First-principles data

tetragonal Ge2Mn2U (space group #139), +3.6% (001) biaxial strain by HLE17 -> magnetization M 2.1 μB/atom; vs experiment: unstrained Ge2Mn2U (I4/mmm): saturation moment per atom = 1.23 μB (single crystal, pulsed-field magnetisation along the easy c axis)
Ni7Ag2 (space group P-62m) by BLYP -> magnetization M 0.4 μB/atom